How well do first-principles methods describe C10H4Cl6N2 (C2/c)?

Volume
- calculated, r2SCAN+rVV10: 14.31 Å³/atom
- experiment: 14.72 Å³/atom (100 K, diffraction)